DFT results

WSSe in R3m, #160 | PBE0@PBE | calculated lowest direct bandgap 3.028 eV; vs measured: WSSe (alloy, P63/mmc): optical gap = 1.77 eV (1 layer, micro-photoluminescence peak)